DFT results

HSE06+D3 gives C5H4P2O3Se2 [P-1] (at 2 GPa) a calculated lowest direct bandgap of 2.329 eV and a harmonic mean of the directional hole effective masses of 1.739 m_0.

PET-OMAD-S (machine-learned potential) gives LuInSn2 [P4/nmm] an average volume per atom of 24.1 Å³ per atom.

PBEsol gives Sr2CoGe [R3m] (uniaxially strained by -1% along [0001]) a DOS within ~0.2 eV of EF of 1.036 states/eV per atom.

LDA gives L12 ZrIr3 [Pm-3m] (at p = 2 GPa) a compression modulus of 323 GPa.

WC gives Ag5Li3 [P4/mmm] an average volume per atom of 17.1 Å³ per atom.

In experiments on Cu2ZnGeS4 (orthorhombic, Pmn21), the density is 4.37 g/cm³. r²SCAN gives Cu2ZnGeS4 [Ama2] a crystallographic density Dx of 4.329 g cm⁻³, a ⟨dNN⟩ of 2.257 Å, an a-axis length of 7.715 Å, a cell length b of 7.476 Å, a unit cell dimension c of 10.46 Å and an average Zn-site bond length (4 nearest neighbors) of 2.355 Å.

r2SCAN0 predicts that Hf2CN4 [P-3m1] (+3% (0001) biaxial strain, out-of-plane dimension fixed) has a calculated lowest direct bandgap of 4.554 eV.

HSE06 predicts that MgCdAgInS4 [Cm] (+5.4% shear, axes [001] and [010]) has a photon energy at which the absorption coefficient reaches 10 μm⁻¹ of 3.830 eV, a 589 nm reflectivity of 17.05 %, a refractive index at 589 nm of 2.398, a k (589 nm) of 0.132, a refractive index at 193 nm of 2.495 and a k (193 nm) of 1.341.

r²SCAN predicts that Mo3Al4 [I4/mmm] (at the lattice parameters of Cr3Al4) has a ⟨dNN⟩ of 2.581 Å and a mean first-shell distance at the Mo site of 2.609 Å.

r²SCAN gives In3Ga5N5As3 [Pmm2] an average volume per atom of 16.7 Å³ per atom.

PET-OMat-S (machine-learned potential) gives ScAgZn6 [Cmmm] (Cmmm ordered phase) a Hill-averaged shear modulus GH of 21.50 GPa, an aggregate Young's modulus Y (VRH) of 58.61 GPa, a frequency of the highest optical mode at Γ in the computed cell of 245.7 cm-1, a total-energy difference E − E(ordered P4/mmm) of 41.30 meV atom⁻¹, a Poisson's ratio (Voigt–Reuss–Hill average) of 0.363 and a polycrystalline P-wave velocity of 3.812 km s⁻¹.

PBEsol predicts that MnAu3 [I4/mmm] (remark: not the ground state) has a DOS within ~0.2 eV of EF of 0.479 states/eV per atom, a spin polarization near the Fermi level of -37.93 %, a Hill-averaged shear modulus GH of 34.83 GPa, an aggregate Young's modulus Y (VRH) of 97.33 GPa, a second-order elastic constant C11 of 189.6 GPa and a second-order elastic constant C12 of 136.3 GPa.

In experiments on unstrained UCu2P2 (P-3m1), the ordered moment is 2 μB (for U). AM05 predicts that UCu2P2 [P-3m1] (+2.25% (10-10) biaxial strain) has a DOS within ~0.2 eV of EF of 0.989 states/eV per atom, a spin polarization near the Fermi level of 98.61 % and a maximum site-projected spin moment of 1.912 Bohr magnetons.

SevenNet-l3i5 (machine-learned potential) gives Zr3IrPdIn3 [P-6] a lowest Γ-point phonon frequency excluding acoustic modes (imaginary reported as negative) of 48.04 cm-1.

PET-OMat-S+D3(BJ) (machine-learned potential) predicts that Ba4PbSeI2 [P2/m] (-1.5% (001) biaxial strain) has an average volume per atom of 42.4 Å³ per atom.

PBEsol predicts that TiPdNiGa [F-43m] (remark: without LO-TO splitting) has a highest optical phonon frequency at Γ of 227 cm-1.

LDA predicts that NiTaF6 [C2/m] has a net magnetization of 0.12 Bohr magnetons per atom.

r²SCAN gives PtCuAl6 [P4/mmm] (at p = 3 GPa) a DOS within ~0.2 eV of EF of 0.337 states/eV per atom.

PBEsol predicts that Zr5WZn2 [I4/mmm] (at the lattice parameters of Ti5WZn2) has a second-order elastic constant C33 of 239.5 GPa, a second-order elastic constant C44 of 99.96 GPa, a Poisson's ratio (Voigt–Reuss–Hill average) of 0.381, a polycrystalline P-wave velocity of 5.516 km s⁻¹, a transverse sound velocity vt of the polycrystalline aggregate of 2.417 km s⁻¹ and a Debye temperature from elastic constants of 325.8 K.

PBEsol gives NaLi2Rh3O6 [R-3] a compression modulus of 119 GPa.

r2SCAN+D3(BJ) predicts that Hf2Sn2S5Se3 [P3m1] has a CBM effective mass of 0.53 m_0.

LDA predicts that ZrS2 [P6_3mc] (+1% (0001) biaxial strain) (remark: doubtful: differences from other cells or methods may come from unequal k-meshes, smearings or other settings) has a CBM effective mass of 0.76 m_0.

HISS gives Cs2K2Mg4Sb3As [I4mm] a Debye temperature from elastic constants of 192.2 K.

r2SCAN+rVV10 predicts that ScNi5 [P6/mmm] (+4.5% shear, axes [1-100] and [11-20]) has a net magnetization of 0.31 Bohr magnetons per atom.